DFT results

| crystal | symmetry | case | lab value | method | remark | result |
|---|---|---|---|---|---|---|
| Zn2PN3 | Cmc21 | +1% biaxial strain in the (001) plane | - | PBEsol | - | calculated smallest direct gap 3.325 eV |
| C14H16N2O6 | P-1, No. 2 | P = 2 GPa | - | DD-r2SCANH | - | calculated smallest direct gap 3.290 eV |
| W3S2Se2Te2 | P3m1, No. 156 | - | - | CAM-B3LYP | doubtful: the step to a band edge, which was taken from another method's bands, may not hold here | calculated smallest direct gap 4.538 eV |
| sulfur | C2/c, No. 15 | (100) plane strained biaxially by +1.5% | - | vdW-DF-C09 | - | calculated smallest direct gap 2.266 eV |
| mercury tetraborate | Cmcm, No. 63 | - | - | HSE06 | - | calculated smallest direct gap 4.965 eV |
| SnZnS2 | P6_3mc, No. 186 | - | - | GW (G0W0@r2SCAN) | - | calculated smallest direct gap 2.180 eV |
| CaSiCl6 | Fm-3m, No. 225 | - | - | HSE06 | - | calculated smallest direct gap 3.759 eV |
| Mg2PbHg4Te7 | R3m, No. 160 | in the Mg2CdHg4Te7 lattice | - | PBEsol | doubtful: the gap is so narrow that the bands may be crossed or inverted | calculated smallest direct gap 0.065 eV |
| Ag2BaNb2O7 | I4/mmm | - | - | evGW0@PBEsol | - | calculated smallest direct gap 2.514 eV |
| tantalum pentoxide | Cmmm, No. 65 | Cmmm starting structure | Ta2O5 (Amm2): band gap 4.0 eV (powder, diffuse reflectance) | HSE06@PBE | - | calculated smallest direct gap 4.560 eV |
| CH3GeNO | Pnma, No. 62 | - | - | rVV10 | - | calculated smallest direct gap 4.629 eV |
| SnC2N2Te2 | P-1, No. 2 | - | - | r2SCAN+rVV10 | - | calculated smallest direct gap 1.969 eV |
| SnC | P3m1 | - | - | DSH | - | calculated smallest direct gap 1.574 eV |
| AgSbSe | Pnma | +1.6% uniaxial strain along [001], other dimensions held | - | r²SCAN | - | calculated smallest direct gap 0.146 eV |
| GaNF | C2/m, No. 12 | - | - | sX-LDA | - | calculated smallest direct gap 3.333 eV |
| AuZnI3 | C2/m | on the lattice of InZnI3 | - | evGW0@r2SCAN | doubtful: a control may not isolate what it is meant to, or may not be quite as described | calculated smallest direct gap 4.165 eV; median energy of the optical transitions 8.014 eV |
| C4H10Se | P1, No. 1 | - | - | r2SCAN+D3(BJ) | - | calculated smallest direct gap 3.956 eV |
| calcium carbide | I4/mmm, No. 139 | P = 2 GPa | - | HSE06 | - | calculated smallest direct gap 3.546 eV |
| Bi6SeTe8 | P3m1, No. 156 | - | - | HSE06 | - | calculated smallest direct gap 0.736 eV |
| ordered Cd0.75Hg0.25Te | Fmm2, No. 42 | uniaxial [110] strain of +1.5%, laterally clamped | Cd0.75Hg0.25Te (alloy, F-43m): optical gap 1.03 eV (film, electrodeposited, annealed at 300 C, optical absorption) | HSE06 | - | calculated smallest direct gap 1.008 eV; hole mass (harmonic mean over directions) 0.184 m_e |
| Tl2Ti2O7 | C2/m, No. 12 | - | - | HSE06 | - | calculated smallest direct gap 3.315 eV |
| Cs3MoO3F3 | R3, No. 146 | - | - | PBEsol | - | calculated smallest direct gap 4.053 eV |
| C12H14N4O6Zn | P-1 | at 0.5 GPa | - | r2SCAN+D4 | - | calculated smallest direct gap 2.774 eV |
| Li2CdSiTe4 | I-42m, No. 121 | uniaxially strained by -1.5% along [001] | - | HSE06 | - | calculated smallest direct gap 2.091 eV; energy relative to the unstrained cell 0.514 meV/atom; uniaxial stress, positive in tension -0.345 GPa |